PBE+D3(BJ) gives Mo4Se3 (R-3m) a volume of 16.8 Å3/atom.
MACE-MPA-0 (machine-learned potential) predicts that rhombohedral cadmium metasilicate (R32) has a volume of 10.5 Å3/atom. Measurements on CdSiO3 (P21/c) find a volume of 12.62 Å³/atom (293 K, diffraction).
LDA gives tetragonal ordered Ge0.75Si0.25 (P-4m2) (+1.5% [100] uniaxial strain) a volume of 21.4 Å3/atom.
MACE-MPA-0 (machine-learned potential) gives cubic KPbCl3 (Pm-3m) a volume of 37.1 Å3/atom.
MACE-MPA-0 (machine-learned potential) predicts that orthorhombic MnFeCo2Ni4 (Pmm2) (+1% [100] uniaxial strain) has a volume of 11.4 Å3/atom.
PBEsol gives SrCaTi2O6 (P4/mmm) a volume of 11.6 Å3/atom.
LDA predicts that 1T-hafnium(IV) selenide has a volume of 23.1 Å3/atom.
PBEsol predicts that monoclinic ordered Ge0.375Si0.625 (Pm) has a volume of 21.1 Å3/atom.
PET-MAD-S 1.6+D3(BJ) (machine-learned potential) predicts that 1T-hafnium(IV) sulfide ((0001) plane strained biaxially by -2%) has a volume of 21.7 Å3/atom.
PBEsol predicts that PtSn4 (Ccce) (+1.5% biaxial strain in the (001) plane) has a volume of 23.8 Å3/atom. Experiment gives unstrained PtSn4 (Ccce) a volume of 23.39 Å³/atom (diffraction).
WC predicts that wurtzite cadmium(II) selenide (P6_3mc) has a volume of 28.1 Å3/atom. Experiment gives it a volume of 28.05 Å³/atom (diffraction).
PBEsol gives tetragonal SrAl4 (I4/mmm) ((100) plane strained biaxially by +1.6%) a volume of 22.2 Å3/atom.
PBE predicts that rhombohedral YLuSe2F2 (R-3m) ((0001) plane strained biaxially by +1.6%) has a volume of 21.5 Å3/atom.
PBE+U gives rhombohedral AuBiCr2O6 (R3) a volume of 12.2 Å3/atom.
PBE gives orthorhombic Ba2CaTi3O9 (Amm2) ((001) plane strained biaxially by -0.75%) a volume of 12.8 Å3/atom.
PBEsol gives cubic La2ZnHfO6 (Fm-3m) a volume of 12.9 Å3/atom.
PET-OMat-S (machine-learned potential) gives cubic LiW2O4 (Fd-3m) a volume of 13.1 Å3/atom.
GFN1-xTB (tight binding) predicts that trigonal SnZrNb2S8 (P3m1) ((0001) plane strained biaxially by +1.6%) (remark: doubtful: it relaxed to a cell whose proportions differ from the given one's by over 8%) has a volume of 18.0 Å3/atom.
MACE-MPA-0 (machine-learned potential) predicts that orthorhombic CeLaZn4 (Imm2) ((001) plane strained biaxially by -0.75%) has a volume of 21.8 Å3/atom.
PBE gives tetragonal Ba2SnPbO6 (P4/mmm) a volume of 15.5 Å3/atom.
MACE-MPA-0 (machine-learned potential) predicts that tetragonal zinc monoxide (P4_2/mmc) has a volume of 12.3 Å3/atom. As measured, ZnO (P63mc) has a volume of 11.90 Å³/atom (298 K, diffraction).
AM05 predicts that Au2Cu (P-3m1) has a volume of 15.3 Å3/atom.
SevenNet-l3i5 (machine-learned potential) predicts that tetragonal ordered Zr0.5Ti0.5O2 (I-4m2) (+1% [110] uniaxial strain) has a volume of 13.3 Å3/atom.
revPBE gives antiperovskite La3InC a volume of 29.4 Å3/atom.
r²SCAN predicts that delta-titanium(III) nitride has a volume of 9.5 Å3/atom. In the lab, TiN (Fm-3m) shows a volume of 9.51 Å³/atom (diffraction).
PET-OMat-S (machine-learned potential) gives hexagonal Ba4OBr6 (P6_3mc) a volume of 35.2 Å3/atom.
MACE-MPA-0 (machine-learned potential) gives Ba2ZrTiO6 (P4/mmm) (-2.25% biaxial strain in the (001) plane) a volume of 13.8 Å3/atom.
PBE+D3(BJ) predicts that orthorhombic AlB5N6 (Amm2) has a volume of 9.6 Å3/atom.
PBEsol predicts that hexagonal Li2ZrMoO4 (P-6m2) ((0001) plane strained biaxially by +3%) has a volume of 10.2 Å3/atom.
PET-OMat-S+D3(BJ) (machine-learned potential) predicts that tetragonal ordered ZnS0.5Se0.5 (P-4m2) ((110) plane strained biaxially by +2.4%) has a volume of 21.4 Å3/atom.
LDA gives monoclinic GeBiGaTe4 (P2) a volume of 30.8 Å3/atom.
PBEsol gives cubic CaPbPt6O8 (Pm-3) a volume of 12.3 Å3/atom.